Benchmark for NbTe4 (P4/mcc)

Lattice constant a: calculated: r²SCAN 6.599 Å; PBE 6.62 Å; PBEsol 6.487 Å | lab: 6.362 Å (diffraction); 6.494 Å (powder X-ray diffraction)
Band gap: calculated: LAK 0.00 eV; rVV10 0.00 eV; vdW-DF-cx 0.00 eV; BLYP 0.00 eV; TM 0.00 eV; r²SCAN 0.00 eV; N12 0.00 eV; LDA (VWN) 0.00 eV; PBE 0.00 eV; HSE06 0.00 eV; LDA 0.00 eV; r2SCAN+rVV10 0.00 eV; PBEsol 0.00 eV; PBE0 0.00 eV | lab: 0 eV (metallic, no gap)
Lattice constant c: calculated: r²SCAN 6.939 Å; PBE 6.93 Å; PBEsol 6.774 Å | lab: 6.823 Å (tetragonal, subcell of a 2a x 2b x 3c supercell); 6.833 Å (X-ray diffraction); 6.837 Å (subcell of superstructure)